DFT results

MoCrN2 [P3m1, #156], uniaxial [1-100] strain of -1% / DFT-LDA / density of states within about 0.4 eV of the Fermi level 0.538 states/eV per atom
Ru2Co2NiSi10 [Cm] / BLYP / density of states within about 0.4 eV of the Fermi level 0.351 states/eV per atom
CoNi3V8 [Pm-3m] / PW91 / density of states within about 0.4 eV of the Fermi level 1.741 states/eV per atom / largest spin moment on one atom 0.000 μB
Cu2FeSnSe4 [I-42m], +1.5% biaxial strain in the (001) plane / DFT (PBEsol) / density of states within about 0.4 eV of the Fermi level 0.412 states/eV per atom / largest spin moment on one atom 2.923 μB / energy relative to the unstrained cell 2.146 meV/atom / mean in-plane stress, positive in tension 1.011 GPa
ordered Si1.5Ge0.5C [P63mc, #186] / DFT-LDA / density of states within about 0.4 eV of the Fermi level 0.237 states/eV per atom
Cu2AsCl [P-6m2, #187], pressure: 2 GPa / PBE+D3(BJ) / density of states within about 0.4 eV of the Fermi level 0.274 states/eV per atom
Tl2PrLi [R-3m, #166] / WC (remark: doubtful) / density of states within about 0.4 eV of the Fermi level 1.744 states/eV per atom
NiCoMn2 [Pmmm, #47], ε_biax = -1.2% in the (010) plane / DFT (PBE) (remark: doubtful: the average over energy may be far from the value at the Fermi level itself, and can even change the other way) / density of states within about 0.4 eV of the Fermi level 1.297 states/eV per atom
Ti6WTaC8 [P2/m, #10] / PW91 / density of states within about 0.4 eV of the Fermi level 0.263 states/eV per atom
Co6ZrGe3Si3 [P-6m2, #187], pressure: 3 GPa / optB88-vdW / density of states within about 0.4 eV of the Fermi level 0.645 states/eV per atom
LiPdGaH6 [P-31c] / WC / density of states within about 0.4 eV of the Fermi level 0.128 states/eV per atom
ordered Zr0.5Ti0.5Si2 [C2/m, #12], ε_biax = -1% in the (010) plane / DFT (PBEsol) / density of states within about 0.4 eV of the Fermi level 0.291 states/eV per atom / energy relative to the unstrained cell 2.418 meV/atom / mean in-plane stress, positive in tension -2.593 GPa
NiAuMn2Sb2 [P-62m, #189] / DFT (PBE) / density of states within about 0.4 eV of the Fermi level 0.687 states/eV per atom / spin polarisation near the Fermi level -25.94 % / largest spin moment on one atom 3.747 μB
TiZn2 [P63/mmc], on the lattice of TiMn2 / WC / density of states within about 0.4 eV of the Fermi level 0.669 states/eV per atom / spin polarisation near the Fermi level -16.99 % / largest spin moment on one atom 0.820 μB
NbZrSi2O8 [I-4m2], +3.6% uniaxial strain along [001], other dimensions held / DFT (PBEsol) / density of states within about 0.4 eV of the Fermi level 0.281 states/eV per atom / energy relative to the unstrained cell 19.93 meV/atom / uniaxial stress, positive in tension 15.95 GPa
ZrTaCu2 [P4mm], +1% biaxial strain in the (001) plane / DFT (PBEsol) / density of states within about 0.4 eV of the Fermi level 0.897 states/eV per atom / energy relative to the unstrained cell 1.030 meV/atom / mean in-plane stress, positive in tension 0.776 GPa
Al9Co2Eu [P6/mmm, #191] / DFT (PBE) (remark: doubtful) / density of states within about 0.4 eV of the Fermi level 0.491 states/eV per atom / spin polarisation near the Fermi level 55.74 %
Co8Ta3Ti [P-4m2, #115] / r2SCAN meta-GGA / density of states within about 0.4 eV of the Fermi level 1.080 states/eV per atom / spin polarisation near the Fermi level 1.26 % / largest spin moment on one atom 1.393 μB
NiPtFeMn [Pmmm, #47], ε_biax = -2.4% in the (001) plane / DFT-LDA / density of states within about 0.4 eV of the Fermi level 0.994 states/eV per atom / largest spin moment on one atom 2.907 μB
ordered Ta0.5Nb0.5N [P2/m, #10], pressure: 6 GPa / DFT (PBE) / density of states within about 0.4 eV of the Fermi level 0.411 states/eV per atom
ordered Hf0.4Zr0.6Se2 [C2/m, #12], uniaxial [010] strain of +1.5% / WC (remark: doubtful) / density of states within about 0.4 eV of the Fermi level 0.344 states/eV per atom
trinickel boride [Pnma, #62], pressure: 12 GPa / optB88-vdW / density of states within about 0.4 eV of the Fermi level 0.857 states/eV per atom
honeycomb sodium iridate / r2SCAN meta-GGA / density of states within about 0.4 eV of the Fermi level 0.354 states/eV per atom / spin polarisation near the Fermi level -67.61 % / largest spin moment on one atom 0.611 μB [observed: ordered moment = 0.22 μB (for Ir, at a low temperature, by neutron diffraction, on a single crystal)]
TlAlPt4P3I3 [P3m1, #156], uniaxial [0001] strain of -4.5% / DFT (PBEsol) / density of states within about 0.4 eV of the Fermi level 0.407 states/eV per atom / energy relative to the unstrained cell 5.191 meV/atom / uniaxial stress, positive in tension -1.838 GPa